Within r²SCAN, tetragonal ScAg2 (I4/mmm, No. 139) is found to have a bulk modulus of 99 GPa.
triclinic C8H7N5O2 (P-1, No. 2) was studied in r2SCAN+rVV10, where its bulk modulus equals 12 GPa.
orthorhombic BaPd3Al5 (Cmcm, No. 63) was studied in r²SCAN, where its bulk modulus equals 92 GPa.
monoclinic Zr2Ta3Si4 (P21/c, No. 14) was studied in r²SCAN, where its bulk modulus equals 189 GPa.
tetragonal ordered Ta7W0.5Mo0.5 (P4/mmm, No. 123) was studied in r²SCAN, where its bulk modulus equals 213 GPa.
Ti2MoGe2 (P4/mbm) was studied in r²SCAN, where its bulk modulus equals 169 GPa.
vacancy-ordered double perovskite Cs2SnBr6 (Fm-3m) was studied in r2SCAN+rVV10, where its bulk modulus equals 15 GPa. In the lab, it shows a bulk modulus of 11 GPa (powder, synchrotron X-ray diffraction to 20 GPa).
Within r²SCAN, Ti12PtAl3 (P4/mmm) is found to have a bulk modulus of 116 GPa.
Within r²SCAN, ScPdIn2 (I4/mmm) is found to have a bulk modulus of 84 GPa.
Ca2Ni4GaAs3 (P-4m2) was studied in r²SCAN, where its bulk modulus equals 109 GPa.
Within r²SCAN, tetragonal Nb2Pt9Ag (P4/mmm, No. 123) is found to have a bulk modulus of 245 GPa.
Within r²SCAN, cubic Ir2ZnAl (Fm-3m, No. 225) is found to have a bulk modulus of 245 GPa.
monoclinic Dy2OS2 (P21/c, No. 14) was studied in r²SCAN, where its bulk modulus equals 100 GPa.
tetragonal Sr2PtGa3Al4 (P-4m2, No. 115) was studied in r²SCAN, where its bulk modulus equals 69 GPa.
orthorhombic ordered Ba0.5Ca0.5Te (Pmmn, No. 59) was studied in r2SCAN+rVV10, where its bulk modulus equals 36 GPa.
Within r2SCAN+rVV10, monoclinic CsInSe2 (C2/c, No. 15) is found to have a bulk modulus of 24 GPa.
HfTi4Fe5 (P4/mmm) was studied in r²SCAN, where its bulk modulus equals 199 GPa.
Within r²SCAN, NaZn13-type LaCu13 is found to have a bulk modulus of 131 GPa.
tetragonal MnTi2O4 (I41/a, No. 88) was studied in r2SCAN+U, where its bulk modulus equals 163 GPa.
rhombohedral BaMg2(AsO4)2 (R-3, No. 148) was studied in r²SCAN, where its bulk modulus equals 65 GPa.
Bi3BS6 (Cmc21) was studied in r²SCAN, where its bulk modulus equals 54 GPa.
La6Mg2ON (Fm-3m) was studied in r2SCAN+rVV10, where its bulk modulus equals 60 GPa.
Within r²SCAN, tetragonal RhZnSn (P4/nmm, No. 129) is found to have a bulk modulus of 135 GPa.
Within r²SCAN, tetragonal Sc2AgGa2 (P4/mbm, No. 127) is found to have a bulk modulus of 90 GPa.
tetragonal ScAu2 (I4/mmm, No. 139) was studied in r²SCAN, where its bulk modulus equals 132 GPa.
Within r²SCAN, Al2TiO5 (Cmc21) is found to have a bulk modulus of 211 GPa.
hexagonal SrAl2P2 (P63/mmc, No. 194) was studied in r²SCAN, where its bulk modulus equals 69 GPa.
Within r²SCAN, tetragonal BaCoZn2Ga (P4/mmm, No. 123) is found to have a bulk modulus of 63 GPa.
Within r²SCAN, orthorhombic Y2AlSe (Cmcm, No. 63) is found to have a bulk modulus of 74 GPa.
tetragonal HfZr2Fe3 (P4/mmm, No. 123) was studied in r²SCAN, where its bulk modulus equals 134 GPa.
cubic Zr6RhBi (Pm-3, No. 200) was studied in r²SCAN, where its bulk modulus equals 112 GPa.
Within r²SCAN, rhombohedral Ni6InP (R-3m, No. 166) is found to have a bulk modulus of 182 GPa.